DFT results

Task: estimate the r²SCAN+U result for CoLi₂Cl₄ [Cmmm, orthorhombic].
Answer: largest local moment 2.68 μ_B, saturation magnetisation μ_0M_s 0.00 T and ferromagnetic stabilization energy relative to the lowest competing magnetic order -1 meV per magnetic atom
Experimentally, it has an ordered moment of 2.19 μB (for Co, in a crystal that orders only below 7 K, at 3.5 K, by neutron diffraction, on a powder) and a saturation moment per atom of 0.34 μB (powder, in a saturating field, 2.5 K, SQUID magnetisation at 70 kOe).